{"compound": "ordered Sc0.75In0.25N", "space_group": "C2/m", "system": "(001)-plane biaxial strain: -1.5%", "method": "PET-OMAD-S+D3(BJ) (machine-learned potential)", "energy relative to the unstrained cell [meV/atom]": 7.055, "mean in-plane stress, positive in tension [GPa]": -6.885}
{"compound": "ZrSi3", "space_group": "I4/mmm", "method": "PET-MAD-S 1.6 (machine-learned potential)", "lowest optical phonon at the zone centre (negative if imaginary) [cm⁻¹]": 66.06}
{"compound": "TiSi5N8", "space_group": "R-3m", "method": "hybrid DFT (HSE06)", "theoretical band gap [eV]": 2.27}
{"compound": "monoclinic WO3", "space_group": "P21/c", "experimental value": "a = 7.297, b = 7.528, c = 7.68 Å (monoclinic, powder, P21/n setting, XRD Rietveld refinement, on the paper's own axes), density 7.16 g/cm³ (crystalline, approximate)", "method": "DFT (PBEsol)", "lattice constant a [Å]": 7.618, "lattice constant b [Å]": 7.501, "lattice constant c [Å]": 7.699, "density [g/cm³]": 7.001, "mean distance to the nearest neighbour [Å]": 1.809, "β of the conventional cell [°]": 90.37}